{"compound": "PbRhO3", "space_group": "P6_3/mmc, no. 194", "method": "WC", "near-Fermi-level density of states (DOS, window half-width ≈ 0.2 eV) [states/eV per atom]": 0.567}
{"compound": "Y8C2BiPb3", "space_group": "Amm2", "method": "DFT-PBEsol", "Θ_D (elastic) [K]": 254.5}
{"compound": "RaSrCaFeS6", "space_group": "F-43m, no. 216", "system": "spin-polarized, FM", "method": "HSE03", "total magnetic moment per atom [μ_B/atom]": 0.33}
{"compound": "C11b NbSi2", "method": "DFT (LDA)", "V/N [Å³ per atom]": 14.3, "experiment": "NbSi2 (P6222): volume 14.60 Å³/atom (diffraction)"}
{"compound": "MoCo4Al5", "space_group": "P4/mmm, no. 123", "system": "-3% isotropic strain within the (100) plane", "method": "MACE-MPA-0 (machine-learned potential)", "E(ε) − E(0) [meV atom⁻¹]": 16.59, "avg. in-plane stress (+ = tension) [GPa]": -7.066}
{"compound": "HfV2In", "space_group": "P4/mmm, no. 123", "method": "DFT-PBEsol", "remark": "not the ground state; doubtful", "minimum optical phonon frequency ω_min at the Γ point (imaginary modes negative) [cm⁻¹]": 68.49}
{"compound": "HgTe", "space_group": "F-43m", "system": "-1% biaxial strain in the (110) plane", "method": "DFT (r2SCAN)", "ρ [g/cc]": 7.737, "average nearest-neighbor distance [angstrom]": 2.837, "shortest bond length from Te to its first coordination sphere [angstrom]": 2.837, "distance from tellurium to the furthest atom in its first coordination sphere [angstrom]": 2.841, "out-of-plane strain ε_⊥ for the (110) orientation [%]": 0.945, "experiment": "unstrained HgTe (zincblende, F-43m): density 8.12 g/cm³ (calculated from unit cell)"}
{"compound": "CaLa2PbO6", "space_group": "R-3, no. 148", "method": "hybrid DFT (HSE06)", "calculated E_g^dir [eV]": 4.662, "median energy of optical excitations [eV]": 9.599}
{"compound": "C5H3IN2O2", "space_group": "P1, no. 1", "system": "P = 4 GPa", "method": "DD-r2SCANH+SOC", "calculated VBM–CBM gap [eV]": 2.86}
{"compound": "SnNS3", "space_group": "R-3", "method": "rev-vdW-DF2", "V/N [Å³ per atom]": 19.9}
{"compound": "Ce2Ni4InSi3", "space_group": "P-4m2, no. 115", "method": "LAK", "near-Fermi-level density of states (DOS, window half-width ≈ 0.2 eV) [states/eV per atom]": 0.885}
{"compound": "zircon GdVO4", "system": "+0.75% isotropic strain within the (100) plane", "method": "DFT-PBEsol", "c [angstrom]": 6.347, "ρ [g/cc]": 5.493, "average nearest-neighbor distance [angstrom]": 1.815, "shortest bond length from Gd to its first coordination sphere [angstrom]": 2.321, "distance from gadolinium to the furthest atom in its first coordination sphere [angstrom]": 2.466, "out-of-plane strain ε_⊥ for the (100) orientation [%]": -0.417, "experiment": "unstrained GdVO4 (I41/amd): density 5.47 g/cm³ (single crystal); unstrained GdVO4 (zircon, I41/amd): a = 7.218, c = 6.356 Å (X-ray powder diffraction)"}
{"compound": "Ta4Mo3", "space_group": "C2/m", "method": "EAM (force field)", "V/N [Å³ per atom]": 16.9}
{"compound": "NaZn2AlSe4", "space_group": "P1", "method": "hybrid DFT (HSE06)", "remark": "doubtful: it includes the strain energy of another functional's geometry", "relative energy vs. I-42m ordering [meV atom⁻¹]": 27.89}
{"compound": "TiSn2O6", "space_group": "P-31m, no. 162", "system": "P-31m ordered phase, 33% dissimilar pairs", "method": "DFT-PBEsol", "formation energy per atom [eV per atom]": -2.10}
{"compound": "ZrSe3", "space_group": "Cmcm, no. 63", "method": "GFN1-xTB (tight binding)", "V/N [Å³ per atom]": 22.1, "experiment": "ZrSe3 (P21/m): volume 23.74 Å³/atom (diffraction)"}